According to HISS, the (010) face of monoclinic Cd₃SSe₂ (space group Cc, No. 9) (d_slab = 6.4 Å) has a computed smallest direct gap of 2.757 eV.
At the HSE06 level, monoclinic CdGeBr₄ (space group C2/m, No. 12) shows a computed smallest direct gap of 3.592 eV.
According to HSE06, the (010) face of monoclinic Mg₂Cd₃STe₄ (space group Cm, No. 8) (d_slab = 9.0 Å) has a computed smallest direct gap of 2.661 eV.
At the HISS level, the (112̄0) face of trigonal BeCdSSe (space group P3m1, No. 156) (d_slab = 13.3 Å) shows a computed smallest direct gap of 2.862 eV.
At the HISS level, the (010) face of orthorhombic Cd₃Zn₂Se₂Te₃ (space group Imm2, No. 44) (d_slab = 8.7 Å) shows a computed smallest direct gap of 2.303 eV.
At the HISS level, the (100) face of tetragonal ordered Ga₀.₈Al₀.₂Sb (space group I4̄, No. 82) (d_slab = 9.7 Å) shows a computed smallest direct gap of 1.327 eV. As measured, Ga0.8Al0.2Sb (alloy, F-43m) has a band gap of 0.94 eV (300 K, cast ingot, p-type 8.6e17 to 2.8e18 cm-3, optical).
According to HSE06, the (010) surface of BeHg5Te6 (space group Cm) (20.2 Å film) has a computed smallest direct gap of 0.988 eV.
At the PBEsol+D3 level, the (100) face of orthorhombic BeZn₂Te₃ (space group Imm2, No. 44) (d_slab = 4.2 Å) shows a computed smallest direct gap of 2.627 eV.
At the HSE06 level, the (010) face of monoclinic calcium metatantalate (space group C2/m, No. 12) (d_slab = 7.6 Å) shows a computed smallest direct gap of 5.354 eV.
At the HSE06 level, the (010) face of orthorhombic lead(IV) sulfide (space group Pnnm, No. 58) (d_slab = 10.5 Å) shows a computed smallest direct gap of 1.409 eV.
According to PBEsol, a freestanding sheet of trigonal Mg₂Al₂Se₅ (space group P3̄m1, No. 164) (thickness of 2 layers) has a computed smallest direct gap of 1.277 eV.
At the WC level, the (010) face of monoclinic Sr₂CaIn₂As₄ (space group C2/m, No. 12) (d_slab = 8.5 Å) (remark: doubtful: the gap is so narrow that the bands may be crossed or inverted) shows a computed smallest direct gap of 0.134 eV.
According to PBEsol, the (101̄1) face of trigonal MgZn₂N₂ (space group P3̄m1, No. 164) (d_slab = 5.1 Å) has a computed smallest direct gap of 0.289 eV.
At the r2SCAN+SOC level, the (110) face of monoclinic Tl₂Pb₂Se₃ (space group C2/m, No. 12) (d_slab = 4.1 Å) shows a computed smallest direct gap of 1.621 eV.
At the r2SCAN+D4 level, the (311) face of cubic calcium fluoride (space group Fm3̄m, No. 225) (d_slab = 16.3 Å) shows a computed smallest direct gap of 6.643 eV. When bulk CaF2 (fluorite, Fm-3m) is measured, the smallest direct gap is 11.7 eV (single crystal, Γ15-Γ1 interband transition, above exciton peak, reflection spectra).
According to HSEsol, the (101) surface of Hg2SiS4 (space group I-42m) (15.1 Å film) has a computed smallest direct gap of 2.750 eV.
At the HSE06 level, the (100) face of orthorhombic BeHgS₂ (space group Pna2₁, No. 33) (d_slab = 16.0 Å) shows a computed smallest direct gap of 2.699 eV.
According to HISS, a (100) slab of BaZnTiSe₄ (thickness ≈ 12 Å, indices referred to the ordered cell, S substituted for the outermost Se) has a computed smallest direct gap of 3.357 eV.
At the HSE06 level, the (112̄0) face of rhombohedral CaZnAsH (space group R3̄m, No. 166) (d_slab = 10.2 Å) shows a computed smallest direct gap of 1.872 eV.
At the SCAN+rVV10 level, the (110) face of orthorhombic KPbF₂Br (space group Cmcm, No. 63) (d_slab = 10.8 Å) shows a computed smallest direct gap of 4.261 eV.
At the HSE12 level, a freestanding sheet of monoclinic InRhF₆ (space group C2/m, No. 12) (1 ML) shows a computed smallest direct gap of 4.771 eV.
According to PBEsol, the (010) face of monoclinic SrCa₅Se₆ (space group C2/m, No. 12) (d_slab = 18.9 Å) has a computed smallest direct gap of 1.590 eV.
According to HSE06, the (110) face of rock-salt barium polonide (d_slab = 12.5 Å) has a computed smallest direct gap of 1.733 eV.
According to HISS, the (100) face of tetragonal GaAl₄P₂As₃ (space group I4̄m2, No. 119) (d_slab = 7.9 Å) has a computed smallest direct gap of 2.670 eV.
According to HSE12s, the (010) face of monoclinic SbAlTe₃ (space group P2₁/m, No. 11) (d_slab = 6.1 Å) has a computed smallest direct gap of 1.406 eV.
According to HSEsol, the (100) face of tetragonal ordered MgS₀.₂Te₀.₈ (space group I4̄m2, No. 119) (d_slab = 9.0 Å) (remark: doubtful: the cells may differ in a second way, such as a distortion that only some of them made, so their differences needn't come from the stated change) has a computed smallest direct gap of 3.150 eV.
According to EV93, the (100) face of orthorhombic MgHg₂Se₃ (space group Imm2, No. 44) (d_slab = 10.8 Å) has a computed smallest direct gap of 1.302 eV.
At the HSE06 level, the (100) surface of AgCd2GaS4 (space group I-42m) (8.6 Å film) shows a computed smallest direct gap of 2.465 eV. Experiment gives bulk AgCd2GaS4 (Pmn21) a band gap of 2.28 eV (single crystal, 297 K, optical absorption edge).
At the r2SCAN+rVV10 level, a freestanding sheet of hexagonal InGaSeTe (space group P6₃mc, No. 186) (1 ML) shows a computed smallest direct gap of 2.218 eV.
At the vdW-DF3-opt2 level, Sr2Zn3As2O2 (space group I4/mmm) shows a computed smallest direct gap of 0.511 eV.
According to HSE03, the (100) face of monoclinic Ga₂AlAs₃ (space group C2, No. 5) (d_slab = 18.0 Å) has a computed smallest direct gap of 1.409 eV.
According to LDA, the (100) face of tetragonal TlHF₂ (space group I4/mcm, No. 140) (d_slab = 11.7 Å) has a computed smallest direct gap of 3.624 eV.